DFT results

[SevenNet-l3i5 (machine-learned potential)] orthorhombic NbTaGe (Fmmm), on the lattice of TaNbSi (remark: without LO-TO splitting): highest Γ-point phonon frequency = 318 cm^-1
[PBEsol] monoclinic SrP₃ (C2/m) (remark: without LO-TO splitting): highest Γ-point phonon frequency = 450 cm^-1
[SevenNet-l3i5 (machine-learned potential)] tetragonal ZnNbTiHf (P4mm) (remark: without LO-TO splitting): highest Γ-point phonon frequency = 200 cm^-1
[r2SCAN] chalcopyrite-type CuPN₂, -1.6% biaxial strain in the (110) plane (remark: without LO-TO splitting): highest Γ-point phonon frequency = 1039 cm^-1
[r2SCAN] tetragonal AuCuPb₂O₄ (P4/mmm), on the lattice of Ba2CuAuO4 (remark: without LO-TO splitting): highest Γ-point phonon frequency = 585 cm^-1
[PBEsol] tetragonal Sn₄PdPt (P4/mmm) (remark: without LO-TO splitting): highest Γ-point phonon frequency = 170 cm^-1
[optB88-vdW] rhombohedral AlPtSr₂ (R3m) (remark: without LO-TO splitting): highest Γ-point phonon frequency = 296 cm^-1
[PBEsol] cubic nickel monosulfide (NiS) (Fm3̄m) (remark: without LO-TO splitting): highest Γ-point phonon frequency = 252 cm^-1; vs observed: NiS (R3m): highest zone-centre phonon = 370 cm⁻¹ (Raman)
[HSE06+D3(BJ)] alpha-arsenic(III) selenide, -3% uniaxial strain along [001] (remark: without LO-TO splitting): highest Γ-point phonon frequency = 296 cm^-1
[SevenNet-0 (machine-learned potential)] CaScCu2Al2 (P-3m1) (remark: without LO-TO splitting): highest Γ-point phonon frequency = 299 cm^-1
[SevenNet-0+D3(BJ) (machine-learned potential)] BaCaSn2O6 (Imm2) (remark: without LO-TO splitting): highest Γ-point phonon frequency = 725 cm^-1
[PBEsol] tetragonal HgCuAgSiS₄ (I4̄) (remark: without LO-TO splitting): highest Γ-point phonon frequency = 490 cm^-1
[PET-OMAD-S (machine-learned potential)] In3Ga2AsSb4 (R3m), -2.25% uniaxial strain along [0001], other dimensions held (remark: without LO-TO splitting): highest Γ-point phonon frequency = 247 cm^-1
[PBEsol] monoclinic GeSi₃C₃Sn (Pm) (remark: without LO-TO splitting): highest Γ-point phonon frequency = 777 cm^-1
[GFN1-xTB (tight binding)] alpha-titanium (P6₃/mmc), +1% uniaxial strain along [11-20], other dimensions held (remark: without LO-TO splitting): highest Γ-point phonon frequency = 304 cm^-1
[r2SCAN] trigonal Zn₂Hg₄S₃Se₃ (P3m1) (remark: without LO-TO splitting): highest Γ-point phonon frequency = 315 cm^-1